Computed values

Q: What does r2SCANh give for Ba15CdZr12Ti4O48 in Cm?
A: The net spin moment is 0.00 μB per atom.

Q: What does HSE06 with spin-orbit coupling where it matters, over all directions give for cubic spinel zinc gallate?
A: The CBM effective mass is 0.28 m_0.

Task: estimate the r2SCAN+rVV10 result for Ti3Se4 in P63/m.
Answer: V/N 21.3 A^3/atom

Task: estimate the r2SCAN+rVV10 result for Y3GeSe2 in Immm.
Answer: E_form -1.84 eV per atom

Measurements on ZnP2 (P43212) find a shear modulus of 39.3 GPa (by ultrasound, on a single crystal).
Task: estimate the r2SCAN result for α-zinc diphosphide in P4_32_12.
Answer: G-modulus 47 GPa and Young's modulus E 118 GPa

Task: estimate the r2SCAN result for Sc2Hf2N3 in C2/m.
Answer: B0 190 GPa

Task: estimate the r2SCAN result for Heusler Co2TiAl in Fm-3m (elements: metals).
Answer: lowest energy change on exchanging the positions of two dissimilar atoms 1.39 eV

Task: estimate the r2SCAN result for MgCu4Sn in F-43m.
Answer: V/N 14.2 A^3/atom

Q: What does PBEsol give for the YZrRu2 (110) surface in P4/mmm?
A: The workfunction is 3.86 eV.

Measurements on ThB2O5 (C2/c) find a volume of 12.59 Å³/atom (diffraction).
Q: What does r2SCAN give for ThB2O5 in C2/c?
A: The V/N is 12.7 A^3/atom.

Task: estimate the r2SCAN+rVV10 result for the Sc5Ge4 (100) surface in Pnma.
Answer: surface energy γ 1.54 J/m^2

Task: estimate the r2SCAN result for tephroite (manganese orthosilicate).
Answer: calculated band-gap energy 2.27 eV

Task: estimate the r2SCAN result for the L12 trinickel aluminide (100) surface.
Answer: surface energy γ 2.46 J/m^2

Q: What does r2SCAN give for the (11-1) surface of Ni8Si2P in C2/m (no spin)?
A: The surface energy γ is 2.10 J/m^2.

Q: What does r2SCAN+rVV10 give for Ti3Te4 in C2/m?
A: The max. atomic moment is 1.07 μB, the saturation magnetic polarisation Js is 0.02 T and the Fermi-level spin polarization magnitude is 26 %.

Task: estimate the r2SCAN result for Y5P4Se in Immm.
Answer: V/N 23.1 A^3/atom

Experimentally, ZrSi (Cmcm) has a volume of 17.49 Å³/atom (diffraction).
Task: estimate the PBEsol result for beta-zirconium monosilicide.
Answer: V/N 17.2 A^3/atom

Q: What does r2SCAN give for Cs2AgNbS4 in Fddd?
A: The ρ_calc is 3.72 g/cm^3, the E_hull (compound itself excluded from the hull) is -47 meV/atom and the atomization energy per atom is 4.06 eV per atom.

Task: estimate the r2SCAN result for TlHf3N2 in P63/mmc.
Answer: E_form -1.27 eV per atom

Task: estimate the r2SCAN result for SrSi2 (strontium disilicide) in Pnma.
Answer: r2SCAN high-frequency relative permittivity 11.99

Q: What does r2SCAN give for Nb2Si in Pnma?
A: The net spin moment is 0.00 μB per atom.

Q: What does r2SCAN give for dolomite-type SrSn(BO3)2 in R-3?
A: The hydrogenic donor binding energy is 185.3 meV, the donor Bohr radius is 4.8 angstrom and the total (electronic + ionic) dielectric constant ε0 for screening of a point charge is 8.9.

Task: estimate the HSE06 result for matlockite-type barium chloride fluoride.
Answer: calculated Eg^dir 6.81 eV

Task: estimate the r2SCAN result for W26Ge in Im-3m (spin-restricted).
Answer: calculated band-gap energy 0.00 eV